First-principles data

Q: What does HSE06 give for BaHfTeSe2 (space group Pnma)?
A: The calculated energy gap is 0.99 eV.

Q: What does HSE06 give for ScZn2CuO4 (space group P-3m1)?
A: The calculated energy gap is 2.77 eV.

Experiment gives TiCs2I6 (Fm-3m) a band gap of 1.02 eV.
Task: estimate the r2SCAN result for vacancy-ordered double perovskite TiCs2I6.
Answer: calculated energy gap 1.09 eV

Task: estimate the HSE06 result for KB5C (space group P4/nmm).
Answer: calculated energy gap 1.66 eV

As measured, TeO2 (amorphous) has an optical gap of 3.37 eV.
Q: What does r2SCAN give for gamma-TeO2 (space group P212121)?
A: The calculated energy gap is 3.49 eV.

Task: estimate the HSE06 result for Mg2Gd2CaSi3O12 (space group I41/acd).
Answer: calculated energy gap 5.56 eV

Task: estimate the HSE06 result for GaCdLiO3 (space group R-3m).
Answer: calculated energy gap 3.05 eV

Q: What does PBEsol give for InSbO4 (space group P4/m)?
A: The calculated energy gap is 1.55 eV.

Task: estimate the HSE06 result for CaGeB2O6 (space group R-3).
Answer: calculated energy gap 6.73 eV

Q: What does HSE06 give for LiBiO4H2 (space group P21/c)?
A: The calculated energy gap is 2.24 eV.

In the lab, B2O3 (phase not stated) shows a band gap of 9.0 eV.
Task: estimate the GW (G₀W₀@r2SCAN) result for B2O3 (space group Cmcm).
Answer: calculated energy gap 9.36 eV

Q: What does r2SCAN give for W3Ge (space group Cmcm)?
A: The calculated energy gap is 0.00 eV.

When SiO2 (P3221) is measured, the optical gap is 8.5 eV (the onset of absorption, not the exciton's peak, at 80 K, by optical absorption, on a single crystal).
Q: What does r2SCAN give for SiO2 (space group Ia-3d)?
A: The calculated energy gap is 6.39 eV.

Task: estimate the r2SCAN+rVV10 result for Sn7CsSe12S2 (space group P-3).
Answer: calculated energy gap 0.00 eV

Q: What does HSE06 give for Cd2Li4P2Se (space group P-3m1)?
A: The calculated energy gap is 2.07 eV.

Q: What does r2SCAN give for Lu2Se3 (space group P-1)?
A: The calculated energy gap is 1.94 eV.